First-principles data

[r2SCAN] Sr4MgZnN4 [Cmmm]: a = 5.443 Å, lattice constant b = 13.25 Å, lattice parameter c = 5.439 Å
[SevenNet-l3i5 (machine-learned potential)] (010) Li2Ga2Se3S surface [Cm], 7.9 Å film: surface energy per unit area = 0.2 J/m^2
[r2SCAN] (001) HfTa2C3 surface [I4/mmm], 13.5 Å film: D(E) averaged from about 0.2 eV below to about 0.2 eV above E_F = 0.311 states/eV per atom
[r2SCAN] (010) lithium metaborate surface [P2_1/c], 6.6 Å film: surface energy per unit area = 0.7 J/m^2
[LDA (VWN)] 2H-tungsten(IV) sulfide [P6_3/mmc], ultrathin sheet, 2 layers: harmonic average of the effective mass of holes over crystal directions = 1.008 m_0
[PBE] (10-10) alpha-disodium disulfide surface [P-62m], 11.1 Å film: mean nearest-neighbor separation = 2.474 Å, slab thickness d between the centres of the outermost atoms = 8.840 Å, shortest interatomic distance = 2.142 Å
[PW91] tantalum diboride, (11-20)-cut slab, about 9 Å thick, with Mn for the outermost Ta: vacuum work function = 5.4 eV
[PBE] HfMg [P-6m2]: D(E) averaged from about 0.2 eV below to about 0.2 eV above E_F = 0.727 states/eV per atom, mean magnitude of the group velocity on the Fermi surface = 3.651 10⁵ m/s
[PBEsol] MnCoSn2O6 [R3] (remark: not the ground state; doubtful): D(E) averaged from about 0.4 eV below to about 0.4 eV above E_F = 0.406 states/eV per atom, degree of spin polarisation around E_F = -21.35 %
[SevenNet-l3i5 (machine-learned potential)] NbMoN2 [Pmm2]: VRH shear modulus G = 101.9 GPa, VRH-averaged elastic modulus E = 275.9 GPa, isotropic Poisson ratio (VRH) = 0.354
[PBEsol] YScIn2N4 [Cm]: electron effective mass m* = 0.16 m_0
[AM05] CdZnW2O8 [P2], vanadium incorporated on the W sublattice (6-fold site), 1 in 4: calculated widest band gap in the vicinity of the Fermi level = 2.446 eV, calculated E_LUMO − E_HOMO = 0.000 eV
[PBE] Ta6HgSn [Pm-3]: ΔE_f = 0.1 eV atom⁻¹
[LDA] γ-InSe [R3m], sheet, 3 layers: E_vac − E_VBM = 5.7 eV
[r2SCAN] Zr4CN3 [C2/m], V_Zr⁰ center (next to 2 C and 4 N), 32-atom cell, from the pure elements: energy of formation = 5.8 eV
[LDA] SnCuO2 [P4mm], ultrathin sheet, 1 layer (remark: doubtful): D(E) averaged from about 0.2 eV below to about 0.2 eV above E_F = 0.264 states/eV per atom
[rev-vdW-DF2] CdSnIBr3 [Cm]: V/N = 33 Å³ per atom
[PBEsol] FePtPdNi [Pmmm], Co_Pt center, 25% Co: a = 3.596 Å, lattice constant b = 3.739 Å, lattice parameter c = 3.793 Å, average nearest-neighbor distance at the 12-coordinate dopant site = 2.579 Å, per-atom volume change ΔV/V_0 = -2.280 %
[rev-vdW-DF2] WSSe [P-6m2], V_Se⁰ center, 24-atom cell: avg. 1NN radial relaxation around the defect (+ outward, − inward) = -0.081 Å, maximum atomic displacement in the host lattice = 0.102 Å
[PBE] (110) MgHf2N3I surface [P4/mmm], 4.5 Å film: E_vac − E_VBM = 4.8 eV
[PBE] TlInBi2F8 [Cm]: ΔE_f = -2.2 eV atom⁻¹
[SCAN] BiCuSeO [P4/nmm]: calculated widest band gap in the vicinity of the Fermi level = 0.427 eV, calculated E_LUMO − E_HOMO = 0.427 eV [experiment: band gap 0.8 eV (ZrSiCuAs type, indirect)]
[WC] manganese monosulfide [Fm-3m], Cr_Mn center, 25% Cr (remark: not the ground state): D(E) averaged from about 0.4 eV below to about 0.4 eV above E_F = 1.152 states/eV per atom, degree of spin polarisation around E_F = -3.52 %, total spin moment per cell = 12.12 μB, highest spin moment of any atom = 3.671 μB
[HSE06] platinum disulphide [P-3m1], ultrathin sheet, 1 layer: calculated E_gap = 2.7 eV [experiment: PtS2 (1T layered, P-3m1): band gap 1.03 eV (few layers, film, 3.8 nm, 77 K, STS)]